First-principles data

Nb1 Re1 Se8 W2 in No. 156, shear strain of +4.5% between the [11-20] and [1-100] directions by PBE+D3(BJ) -> net spin moment 0.04 Bohr magnetons per atom
Fe1 Ni1 P6 W4 in No. 12 by PBE -> a 12.56 Å, b-axis length 3.275 Å, c 8.433 Å, ∠(a, c) of the conventional cell 103.3 °
Co6 Mg1 P4 in No. 187, +2% uniaxial deformation along [0001], cell otherwise fixed by LAK -> DOS within ~0.4 eV of E_F 0.579 states/eV per atom, total energy per atom referenced to zero strain 4.076 meV per atom, longitudinal stress in uniaxial tension (+) or compression (−) 5.971 GPa
chromium trioxide in No. 40, (010) biaxial strain, ε_∥ = +1.6%, ε_⊥ = 0 by PET-MAD-S 1.6+D3(BJ) (machine-learned potential) -> total energy per atom referenced to zero strain 1.527 meV per atom, mean in-plane normal stress in the tension-positive convention 1.039 GPa
rhenium ditelluride in No. 205 by PBEsol (remark: doubtful) -> DOS within ~0.4 eV of E_F 0.990 states/eV per atom
Hf1 Ni1 O3 in No. 148 by PBE (remark: doubtful) -> ΔH_f -2.29 eV atom⁻¹
Mo1 S1 Te3 W1 in No. 44, -3% equibiaxial strain in (010) by rev-vdW-DF2 -> mean in-plane normal stress in the tension-positive convention -5.676 GPa
C1 N1 Zr2 in No. 59 by r2SCAN -> V/N 12.6 Å^3/atom
cubic perovskite yttrium orthoaluminate by PBE -> electron band mass 0.47 m_e
Bi2 Ge1 Te4 in No. 166, +1% equibiaxial strain in (0001) by rev-vdW-DF2 -> harmonic mean of the directional hole effective masses 0.088 m_e
cubic perovskite KTO, -2.4% equibiaxial strain in (001) by HSE06 -> calculated bandgap 3.15 eV; vs measured: KTaO3 (Pm-3m): band gap 3.6 eV (n-type)
Si3C5, sheet by HSE06@PBE (remark: doubtful) -> conduction band minimum below the vacuum level 3.80 eV
C3 Ge1 Pb3 Sn1 in No. 6 by PBEsol -> DOS within ~0.2 eV of E_F 0.189 states/eV per atom
Mo1 Se4 Te4 W3 in No. 25, -3% uniaxial deformation along [001] by PBE+D3(BJ) -> total energy per atom referenced to zero strain 10.25 meV per atom, longitudinal stress in uniaxial tension (+) or compression (−) -4.947 GPa
Ca1 Pb3 S2 Se2 in No. 166 by PET-OMAD-S (machine-learned potential) -> lowest ω_opt(Γ) (< 0 if imaginary) 36.84 cm⁻¹
S1 Se1 Ti1 in No. 186, cell parameters taken from MoSSe by r2SCAN -> DOS within ~0.2 eV of E_F 0.202 states/eV per atom
ordered Ta0.5Nb0.5C in No. 174 by PET-MAD-S 1.6 (machine-learned potential) (remark: without LO-TO splitting) -> highest Γ-point phonon frequency 796 cm⁻¹
rutile GeO2 in P42/mnm, +2% uniaxial strain along [001] by PBE -> electron band mass 0.22 m_e
FePt in Pm-3m, on the lattice of FeCo by PBEsol -> net spin moment 1.42 Bohr magnetons per atom; vs measured: unstrained FePt (P4/mmm): saturation moment per atom 1.7 μB (magnetization)
As8 B5 Sb3 in No. 6 by r2SCAN -> ΔH_f 0.21 eV atom⁻¹
diamond cubic silicon by GW (G₀W₀@PBE) -> calculated bandgap 1.08 eV; vs measured: band gap 1.1 eV (crystalline)
K1 S3 Ta1 in No. 160, pressure: 8 GPa by TPSS -> calculated lowest direct bandgap 1.351 eV
cubic potassium aluminate by PBEsol -> V/N 16.1 Å^3/atom; vs measured: KAlO2 (Pbca): volume 14.35 Å³/atom (diffraction)
SrPbZrTiO6 in F-43m by PET-OMat-S (machine-learned potential) (remark: without LO-TO splitting) -> highest Γ-point phonon frequency 805 cm⁻¹